RuOS [Pmn21]
functional: HSE06@PBE
calculated VBM–CBM gap: 2.79 eV

Fe$_5$O$_8$Zn [F$\bar{4}$3m, cubic]
functional: rSCAN
calculated VBM–CBM gap: 0.00 eV

niobium nitride [I4$_1$md, tetragonal]
functional: r2SCAN meta-GGA
calculated VBM–CBM gap: 0.50 eV
measured: NbN (Fm-3m): band gap = 0 eV (a metal, no gap)

ordered Cs$_{0.5}$Na$_{0.5}$PbI$_3$ [P4/mmm, tetragonal]
functional: DFT (PBEsol)
calculated VBM–CBM gap: 1.21 eV

ordered In$_{0.5}$Ga$_{0.5}$N [P3m1, trigonal], +1.5% biaxial strain in the (0001) plane
functional: GW (G0W0 from PBE)
calculated VBM–CBM gap: 1.08 eV
measured: In0.5Ga0.5N (alloy, wurtzite, P63mc): band gap = 1.75 eV (film, 295 K, optical absorption)

Ga$_2$HgO$_6$Sr$_2$ [R$\bar{3}$m, rhombohedral]
functional: HSE06@PBE
calculated VBM–CBM gap: 2.09 eV

CoCu [P6$_3$/mmc, hexagonal]
functional: DFT (PBE)
calculated VBM–CBM gap: 0.00 eV

Al$_4$CoMo$_2$Rh [R$\bar{3}$m, rhombohedral], at 12 GPa
functional: DFT (PBE)
calculated VBM–CBM gap: 0.00 eV

ordered Sc$_{0.5}$In$_{0.25}$Al$_{0.25}$N [Pmmm, orthorhombic], at 5 GPa
functional: HSE06 hybrid DFT
calculated VBM–CBM gap: 1.99 eV

LiZn2 [P6/mmm]
functional: DFT-LDA
calculated VBM–CBM gap: 0.00 eV

N$_2$NbV [P3m1, trigonal], at 10 GPa
functional: r2SCAN+rVV10
calculated VBM–CBM gap: 0.00 eV

ordered In$_{0.125}$Ga$_{0.75}$Al$_{0.125}$N [Cm, monoclinic], +3% uniaxial strain along [100], other dimensions held
functional: DFT (PBEsol)
calculated VBM–CBM gap: 1.22 eV

MnNi$_2$Pt [Cmmm, orthorhombic]
functional: LDA (VWN)
remark: not the ground state
calculated VBM–CBM gap: 0.00 eV

CSi$_3$Y$_5$ [P6$_3$/mcm, hexagonal], +1.2% uniaxial strain along [1-100]
functional: DFT (PBE)
calculated VBM–CBM gap: 0.00 eV

Ba$_2$NbO$_6$Zr [P4/mmm, tetragonal], on the lattice of Pb2NbZrO6
functional: LAK
calculated VBM–CBM gap: 0.00 eV

cubic PbZrO3 [Pm-3m]
functional: B3LYP
calculated VBM–CBM gap: 3.94 eV

Cs$_5$F$_6$Rb [P$\bar{3}$m1, trigonal]
functional: DFT (PBEsol)
calculated VBM–CBM gap: 5.41 eV

Ti2SiGe [P21/m], -0.5% biaxial strain in the (001) plane
functional: DFT (PBEsol)
calculated VBM–CBM gap: 0.00 eV

beta-zinc pyrovanadate, -1.2% uniaxial strain along [100]
functional: rSCAN
calculated VBM–CBM gap: 2.25 eV

ordered PbZr$_{0.5}$Ti$_{0.5}$O$_3$ [I4mm, tetragonal], -2% biaxial strain in the (100) plane
functional: HSEsol
calculated VBM–CBM gap: 3.54 eV

LiBaTiNbO6 [F-43m]
functional: HSE06 hybrid DFT
calculated VBM–CBM gap: 3.05 eV

ordered Ga$_4$Sn$_{0.5}$Ge$_{0.5}$O$_8$ [P$\bar{1}$, triclinic], -2% biaxial strain in the (010) plane
functional: DFT (PBEsol)
calculated VBM–CBM gap: 2.34 eV

ordered Ba$_{0.5}$Sr$_{0.5}$PbO$_3$ [P4/mmm, tetragonal]
functional: HSE06 hybrid DFT
calculated VBM–CBM gap: 0.00 eV

ClLiPY [R3m, rhombohedral], +0.75% biaxial strain in the (0001) plane
functional: HSE06@PBE
calculated VBM–CBM gap: 2.75 eV